Simulation summary

Q: What does GGA-PBEsol give for LiBGeO4 (I-4) (-1.2% (001) biaxial strain)?
A: The total energy per atom referenced to zero strain is 1.173 meV/atom and the mean in-plane stress σ_∥ (positive = tensile) is -1.567 GPa.

Q: What does revPBE give for BaCaFeNbO6 (F-43m) (same cell size and shape as SrCaFeNbO6)?
A: The density of states N(E) averaged over approximately E_F ± 0.2 eV is 0.429 states/eV per atom, the spin polarization ratio near the Fermi energy is -99.41 % and the largest local spin magnetic moment μ_spin is 0.875 μB.

Task: estimate the PET-MAD-S 1.6 (machine-learned potential) result for In4Te2SeS (I-4m2) (+3% (001) biaxial strain).
Answer: volume per atom 28.2 Å3/atom

Experiment gives Sn (Fd-3m) a Debye temperature of 210 K (gray). Experiment gives Sn (I41/amd) a Vickers hardness of 7 kgf/mm² (microhardness) and a transverse speed of sound of 1.67 km/s (298 K). Experiment gives Sn (phase not stated) a longitudinal speed of sound of 3.32 km/s (plate (bulk) velocity). Experiment gives Sn (tetragonal, I41/amd) a Poisson's ratio of 0.33 (298 K).
Task: estimate the GGA-PBE result for alpha-Sn (Fd-3m).
Answer: isotropic Poisson ratio (VRH) 0.247, calculated Vickers hardness (empirical relation) 3.133 GPa, longitudinal sound velocity v_l (polycrystalline) 3.422 km s⁻¹, polycrystalline transverse sound velocity 1.983 km s⁻¹ and θ_D from elastic constants 196.0 K

Q: What does HSE03 give for Sc2RuAlO6 (I4/m)?
A: The net magnetic moment μ is 0.10 Bohr magnetons per atom.

Task: estimate the Tersoff (force field) result for wurtzite GaAs (P6_3mc) (+1.5% biaxial (0001) strain at constant perpendicular cell length).
Answer: min. optical phonon freq. at Γ (imag. as negative) 97.64 cm^-1

Q: What does PBE+D3 give for AlBN2 (P3m1)?
A: The volume per atom is 8.2 Å3/atom.

Q: What does PBE+U give for Sr3FeIr2O9 (Cmcm)?
A: The volume per atom is 12.9 Å3/atom.

Q: What does GGA-PBE give for InGaPAs (R3m)?
A: The Voigt–Reuss–Hill shear modulus is 34.76 GPa, the aggregate Young's modulus Y (VRH) is 87.24 GPa, the c11 is 111.0 GPa, the c12 is 36.07 GPa and the c13 is 29.52 GPa.

Q: What does GGA-PBEsol give for Pb2SbTaO6 (Amm2)?
A: The volume per atom is 15.4 Å3/atom.

Task: estimate the rev-vdW-DF2 result for AuYO2 (P4mm).
Answer: density 9.379 g/cm³, average nearest-neighbour interatomic distance 2.299 angstrom, unit cell dimension a 4.071 angstrom, length of lattice vector c 3.397 angstrom and ⟨d_NN⟩ (Y site, 4-fold coordination) 2.267 angstrom

In experiments on C (Fd-3m), the smallest direct gap is 7.5 eV (diamond, approximate).
Q: What does PBE+D3(BJ) give for C (Fd-3m)?
A: The calculated smallest direct gap is 5.658 eV.

Q: What does r²SCAN give for NaCdSb (Pnma) (+2.4% (100) biaxial strain)?
A: The volume per atom is 27.8 Å3/atom.

Task: estimate the SevenNet-l3i5+D3(BJ) (machine-learned potential) result for LiCaGaAs2 (P3m1).
Answer: Voigt–Reuss–Hill shear modulus 22.86 GPa, aggregate Young's modulus Y (VRH) 59.15 GPa, c11 78.47 GPa, c12 34.56 GPa, c13 31.69 GPa and c33 77.28 GPa

Task: estimate the PET-MAD-S 1.6 (machine-learned potential) result for CdZn3S3Se (Pm) (+0.5% (001) biaxial strain).
Answer: volume per atom 21.9 Å3/atom

Q: What does SevenNet-l3i5 (machine-learned potential) give for TaVCo6 (P-6m2)?
A: The min. optical phonon freq. at Γ (imag. as negative) is 86.50 cm^-1.

In the lab, BaCu2SnSe4 (Ama2) shows a = 11.101 Å (single crystal, 296 K, single-crystal X-ray diffraction, on the paper's own axes). In the lab, unstrained BaCu2SnSe4 (orthorhombic, Ama2) shows a density of 5.501 g/cm³ (X-ray density).
Q: What does GGA-PBE give for BaCu2SnSe4 (Ama2) (-3% (001) biaxial strain)?
A: The unit cell dimension a is 10.89 angstrom, the lattice parameter b is 11.11 angstrom, the length of lattice vector c is 6.988 angstrom, the density is 5.492 g/cm³, the average nearest-neighbour interatomic distance is 2.579 angstrom and the shortest Sn nearest-neighbour distance is 2.588 angstrom.

Q: What does GGA-PBEsol give for Pb2HgSn2Te5 (P4mm) (+1% (001) biaxial strain)?
A: The calculated energy band gap is 0.00 eV.

Task: estimate the DFT-LDA result for In6AlP7 (I-4m2) (+1.5% (001) biaxial strain).
Answer: unit cell dimension a 4.148 angstrom, length of lattice vector c 39.67 angstrom, density 4.538 g/cm³, average nearest-neighbour interatomic distance 2.503 angstrom, shortest Al nearest-neighbour distance 2.404 angstrom and maximum distance from Al to its first-shell neighbors 2.404 angstrom

Q: What does DFT-LDA give for GaCu2InO4 (C2/m)?
A: The calculated smallest direct gap is 0.667 eV.

Q: What does GGA-PBEsol give for In2AlAs2Sb (Imm2) (uniaxial [001] strain of -1%)?
A: The volume per atom is 28.3 Å3/atom.

Q: What does PBE+D3(BJ) give for InB5N6 (P3m1)?
A: The volume per atom is 10.7 Å3/atom.

Q: What does GGA-PBE give for BaSnHfZrO6 (R3m)?
A: The effective mass of electrons is 0.81 m_e.

Q: What does PET-OMat-S (machine-learned potential) give for ZrIn (Pm-3m) (remark: without LO-TO splitting)?
A: The highest phonon wavenumber at q = 0 (without LO–TO splitting) is 164 cm^-1.